First-principles data

pyrophanite (MnTiO3) / SevenNet-l3i5 (machine-learned potential) / volume 11 Å³/atom [expt.: volume = 10.89 Å³/atom (diffraction)]